Q: What does DFT-PBEsol give for a tetragonal intermetallic CoNiCu(110) slab in I4mm (3.5 Å film)?
A: The density of states within about 0.2 eV of the Fermi level is 1.119 states/eV per atom, the spin polarisation near the Fermi level is -67.31 % and the largest spin moment on one atom is 1.889 μB.

Task: estimate the PBE+U result for cubic strontium zirconium titanium oxide (Sr4Zr3TiO12) in Im-3m (remark: doubtful: it includes the strain energy of another functional's geometry).
Answer: energy of mixing from SrTiO3 and SrZrO3 in the Pm-3m structure 9.073 meV/atom

Task: estimate the DFT-PBE result for ThCr2Si2-type Co2LaP2.
Answer: density of states within about 0.2 eV of the Fermi level 0.708 states/eV per atom, spin polarisation near the Fermi level 37.77 % and largest spin moment on one atom 0.408 μB
In experiments on Co2LaP2 (I4/mmm), the ordered moment is 0.44 μB (tetragonal ThCr2Si2-type, for Co, neutron powder diffraction).

Task: estimate the rev-vdW-DF2 result for an atomically thin sheet of rhombohedral GeSb2STe3 in R3m (1 layer).
Answer: formation energy -0.09 eV/atom

Q: What does DFT-PBEsol give for a neutral missing oxygen atom (next to 1 Ga and 1 Ta) in tetragonal barium gallium tantalum oxide (Ba2GaTaO6) in P4/mmm (30-atom cell)?
A: The calculated widest gap near the Fermi level is 0.670 eV and the calculated gap between filled and empty levels is 0.000 eV.

Task: estimate the DFT (LDA) result for tetragonal PrOCl in P4/nmm.
Answer: formation energy -3.29 eV/atom
Measurements on PrOCl (P4/nmm) find a formation enthalpy of -1014 kJ/mol (powder, average of published experimental values).

Q: What does DFT-PBE give for a neutral In-on-Au antisite in Au2CuIn in P4/mmm (under +1% of biaxial strain in the (001) plane, 32-atom cell, from the pure elements)?
A: The formation energy is 0.56 eV.

Q: What does DFT-PBEsol give for sulfur replacing fluorine in orthorhombic tantalum fluoride (Ta2F) in Fmmm (1 in 12)?
A: The substitution energy is 1.75 eV.

Task: estimate the DFT (LDA) result for the (100) surface of TiSnO4 in I-4m2 (7.6 Å film).
Answer: surface energy 0.92 J/m2

Q: What does PW91 give for a wolframite-type WZnO4(001) slab (7.5 Å film) (remark: doubtful: it includes the strain energy of another functional's geometry)?
A: The surface energy is 1.12 J/m2.

Task: estimate the DFT-PBEsol result for a trigonal ZnGeN2(11-20) slab in P3m1 (6.4 Å film).
Answer: ionization potential 5.44 eV

Q: What does DFT-HSE06 give for monoclinic SnGeS3 in P21/c?
A: The calculated band gap is 2.10 eV.
As measured, it has a band gap of 2.23 eV.

Q: What does DFT (LDA) give for a monoclinic ordered Ga0.8Al0.2As(11-20) slab in Cm (6.0 Å film)?
A: The electron affinity is 4.94 eV.

Q: What does r²SCAN+rVV10 give for the (010) surface plane of orthorhombic manganese ruthenium phosphide (MnRuP2) in Pmc21 (18.3 Å film) (remark: doubtful: it includes the strain energy of another functional's geometry)?
A: The surface energy is 2.69 J/m2.

Q: What does RPBE give for a tetragonal CuLaOS(100) slab in P4/nmm (4.0 Å film) (remark: doubtful: it includes the strain energy of another functional's geometry)?
A: The surface energy is 0.51 J/m2.

Q: What does DFT-PBE give for neutral carbon at an interstitial site in hexagonal molybdenum nitride (MoN) in P63/mmc (32-atom cell)?
A: The density of states within about 0.4 eV of the Fermi level is 0.413 states/eV per atom.

Task: estimate the DFT-PBEsol result for orthorhombic barium platinum lithium arsenide (Ba2PtLiAs2) in Amm2.
Answer: volume 25.4 Å³/atom

Q: What does r²SCAN+rVV10 give for a neutral missing gallium atom in trigonal ordered Ga0.5Al0.5N in P3m1 (36-atom cell)?
A: The calculated widest gap near the Fermi level is 1.823 eV and the calculated gap between filled and empty levels is 0.374 eV.

Task: estimate the BLYP result for the (100) surface of TiGeSi in Fdd2 (3.7 Å film).
Answer: calculated band gap 0.00 eV

Q: What does DFT-r2SCAN give for the (001) surface plane of orthorhombic tantalum niobium germanide (Ta2NbGe6) in C222 (13.6 Å film)?
A: The density of states within about 0.2 eV of the Fermi level is 0.609 states/eV per atom.

Task: estimate the DFT-PBEsol result for a neutral missing titanium atom (site 2 of 2) in orthorhombic ordered Hf0.25Ti0.75Si2 in C222 (36-atom cell).
Answer: density of states within about 0.4 eV of the Fermi level 0.398 states/eV per atom

Q: What does DFT (LDA) give for a monoclinic Cd2MgC3N6(010) slab in C2/m (5.2 Å film) (remark: doubtful: it includes the strain energy of another functional's geometry)?
A: The surface energy is 0.69 J/m2.

Q: What does DFT-PBEsol give for a sheet of InGaO2?
A: The density of states within about 0.4 eV of the Fermi level is 0.121 states/eV per atom.

Q: What does DFT-PBE give for a neutral silicon vacancy (site 1 of 3) in open-framework Si (Si24) (36-atom cell) (remark: doubtful: the moment doesn't fit the electron count, so bands are partly filled on this k-mesh)?
A: The net spin moment of the cell is 1.105 μB and the largest spin moment on one atom is 0.171 μB.